DFT results

- GaAl4AsP4 (I-4): DFT-PBEsol calculated band gap 1.4 eV
- Ti2N2ClBr (Pmm2), ultrathin sheet, 3 layers thick: DFT (LDA) (remark: doubtful: the gap is so narrow that the bands may be crossed or inverted) calculated band gap 0.0 eV
- Mg2CdO3 (I4/mmm), (110) surface, 4.4 Å film: PBE0@PBE calculated band gap 3.5 eV
- 4H-SiC (P63mc): PBE0@PBE calculated band gap 3.8 eV [measured: band gap 3.1 eV (4H, 298 K)]
- In2GaN3 (Cmc2_1): DFT-PBE calculated band gap 0.2 eV
- ordered Si0.375Ge0.625 (P-43m): GFN1-xTB (tight binding) calculated band gap 0.2 eV
- InGaSe2 (Cm), sheet, 2 layers: optB86b-vdW calculated band gap 1.1 eV
- (1 1 0) gamma-copper monoiodide surface, 10.5-Å-thick slab: DFT-PBEsol calculated band gap 1.6 eV [measured: bulk CuI (sphalerite, F-43m): band gap 2.95 eV (298 K, direct)]
- NbWMo (Fmm2), (100) surface, 6.3 Å film: DFT-PBE calculated band gap 0.0 eV
- Ag2TaSbO6 (R-3): MS2 calculated band gap 1.7 eV
- wurtzite aluminium arsenide (P6_3mc): RPBE calculated band gap 1.8 eV [measured: AlAs (F-43m): band gap 2.16 eV (298 K)]
- In2Al2P3As (Pmm2): DFT-PBE calculated band gap 1.2 eV
- (10-10) iron palladium surface (P6_3/mmc), 4.6-Å-thick slab: DFT-PBEsol calculated band gap 0.0 eV
- ordered NbW0.5Mo0.5 (Cmmm): DFT-PBE calculated band gap 0.0 eV
- Al2BPAs2 (I-4m2): PBE+D3(BJ) calculated band gap 0.8 eV
- (1 1 0) zincblende cadmium(II) selenide surface (F-43m), 12.9-Å-thick slab: DFT-PBEsol calculated band gap 1.1 eV [measured: bulk CdSe (sphalerite, F-43m): band gap 1.7 eV (300 K, direct)]
- (11-20) EuGaAl2As surface (P3m1), 8.5-Å-thick slab: DFT-PBEsol calculated band gap 0.0 eV
- ordered Cs0.5Rb0.5Cl (P4/mmm): B3LYP calculated band gap 6.8 eV
- zirconium orthogermanate (I4_1/a): GLLB-SC calculated band gap 6.8 eV
- In6SbAs2P3 (P31m), (10-10) surface, 19.5 Å film: DFT (r2SCAN) calculated band gap 0.8 eV
- CdI2-type hafnium(IV) selenide, ultrathin sheet, 2 layers thick: hybrid DFT (HSE06) calculated band gap 1.1 eV [measured: bulk HfSe2 (P-3m1): band gap 1.31 eV (20 K, transmittance and thermoreflectance)]
- HfSnSi2O8 (Immm): DFT-PBEsol calculated band gap 2.5 eV
- ordered Ga0.5Al0.5N (Pmn2_1): DFT (LDA) calculated band gap 3.0 eV
- FeCoNi2B2 (Fmm2): DFT-PBEsol calculated band gap 0.0 eV